DFT results

[GGA-PBEsol] GeSi9 (I-4): enthalpy of formation = 0.0 eV/atom
[PBE+D3(BJ)] CdGa2SnO6 (P-3m1): enthalpy of formation = -1.6 eV/atom
[r²SCAN] wurtzite gallium phosphide (P63mc): enthalpy of formation = -0.5 eV/atom; vs lab value: GaP (F-43m): formation enthalpy -103 kJ/mol, or -0.535 eV per atom (from red phosphorus, at 298 K, by solution calorimetry in liquid tin)
[MACE-MPA-0 (machine-learned potential)] Sr2SnZrO6 (Amm2): enthalpy of formation = -2.8 eV/atom